First-principles data

crystal	space group	system	theory	remark	result	observed
IrCu	R-3m	started as C2/m	r2SCAN	doubtful: it includes the strain energy of another functional's geometry	ΔE relative to the CuPt-type structure -9.29 meV atom⁻¹	-
MgMnO2	P3m1	-	SevenNet-0 (machine-learned potential)	-	G_Hill 33.28 GPa; aggregate Young's modulus Y (VRH) 89.08 GPa; elastic stiffness coefficient c11 146.1 GPa; elastic stiffness coefficient c12 67.50 GPa; elastic stiffness coefficient c13 57.99 GPa; elastic stiffness coefficient c33 167.9 GPa	-
MnIn2O4	Fd-3m	+0.75% biaxial strain in the (001) plane	PBE	-	calculated energy band gap 0.17 eV	-
MnNi2O4	Fd-3m	-	PBEsol	not the ground state; doubtful: it includes the strain energy of another functional's geometry	heat of formation -0.92 eV atom⁻¹	-
Sr2TiSnO6	I4/m	-0.75% uniaxial strain along [001]	LDA	-	calculated energy band gap 3.07 eV	-
Ca2Mg4PBi3	P3m1	-	r2SCAN	-	ρ_calc 4.990 g/cm³; average nearest-neighbour interatomic distance 2.867 angstrom; lattice parameter a 4.620 angstrom; c-axis lattice parameter 15.04 angstrom; mean distance between the phosphorus site and the 7 closest atoms 2.902 angstrom	-
ordered LiTa0.5Nb0.5O3	Fm-3m	at 2.5 GPa	r2SCAN	doubtful	conduction-band effective mass 0.42 mₑ	-
Pd2Si	Pnma	-	PBEsol	-	B0 199 GPa	-
Zr3Nb2C5	I4/mmm	on the lattice of Ta3Nb2C5	revPBE	-	N(E) within ~0.2 eV of EF 0.281 states/eV per atom	-
ordered Ba0.5Sr0.5ZrO3	Amm2	-	PBEsol	-	lattice parameter a 8.309 angstrom; b 5.877 angstrom; c-axis lattice parameter 5.894 angstrom; ρ_calc 5.808 g/cm³; average nearest-neighbour interatomic distance 2.207 angstrom; shortest center-to-vertex distance in the O coordination polyhedron 2.057 angstrom	-
ordered Sc0.5In0.5N	R-3m	+4.5% uniaxial strain along [1-100]	PBEsol	-	uniaxial stress (tension positive) 12.51 GPa	-
ordered PbHf0.5Ti0.5O3	I4mm	at 2.5 GPa	rev-vdW-DF2	-	directionally averaged hole effective mass (harmonic mean) 0.465 mₑ	-
Ti3NbN4	P4/mmm	-	SevenNet-l3i5 (machine-learned potential)	-	cell volume per atom 10.0 Å³/atom	-
Ti3NiSi4	Pm	+1% uniaxial strain along [010]	LDA	-	lattice parameter a 4.908 angstrom; b 3.856 angstrom; c-axis lattice parameter 5.857 angstrom; ρ_calc 4.841 g/cm³; average nearest-neighbour interatomic distance 2.413 angstrom; shortest center-to-vertex distance in the Ni coordination polyhedron 2.261 angstrom	-
CuAlCl2Br2	Cm	-	LDA	-	lowest optical phonon frequency at Γ (imaginary shown as negative) 55.70 1/cm	-
KSrI3	Pm-3m	at 1.5 GPa	HSE06@PBE	-	calculated lowest direct bandgap 4.352 eV	-
Mn	Fm-3m	-	SevenNet-0 (machine-learned potential)	-	polycrystalline longitudinal sound velocity 6.085 km/s; polycrystalline transverse sound velocity 2.300 km/s; Debye temperature from elastic constants 351.5 K	Mn (A12, I-43m): longitudinal speed of sound = 5560 m/s; Mn (I-43m): Debye temperature = 409 K (calorimetric, limit T to 0 K); Mn (complex cubic, I-43m): transverse speed of sound = 3332 m/s (polycrystal)
ordered MoS1.5Se0.5	P21/m	-	LDA (VWN)	-	calculated energy band gap 0.62 eV	MoS1.5Se0.5 (alloy, P63/mmc): optical gap = 1.79 eV (1 layer, photoluminescence)
ordered In0.25Al0.75P0.5As0.5	Pmm2	-	PBEsol	-	lowest optical phonon frequency at Γ (imaginary shown as negative) 59.76 1/cm	-
Y2ScAlN4	R3m	R3m order with 30% unlike pairs	PBE	doubtful: it includes the strain energy of another functional's geometry	energy measured from that of the R3m ordering with an unlike-pair fraction of 20% -3.489 meV atom⁻¹	-
3C-SiC	-	-	GFN1-xTB (tight binding)	-	energy per atom referenced to the P3m1 structure -679.5 meV atom⁻¹	-
AgZr2	I4/mmm	-	SevenNet-0 (machine-learned potential)	-	lowest optical phonon frequency at Γ (imaginary shown as negative) 92.69 1/cm	-
ScGaN2	R-3m	on the lattice of ScInN2	PBE	without LO-TO splitting	maximum zone-center phonon frequency (no LO-TO splitting) 510 1/cm	-
Nb4VN5	I4/mmm	-	MACE-MPA-0 (machine-learned potential)	-	elastic stiffness coefficient c44 54.44 GPa; ν_VRH 0.351; polycrystalline longitudinal sound velocity 7.093 km/s; polycrystalline transverse sound velocity 3.395 km/s; Debye temperature from elastic constants 517.2 K	-